HSE06@PBE gives ordered Mg0.2Zn0.8O in I-4, #82 (+2% (001) biaxial strain) a computed minimum vertical band gap of 2.873 eV. In experiments on Mg0.2Zn0.8O (alloy, Fm-3m), the smallest direct gap is 4.73 eV (film, abstract says band gap).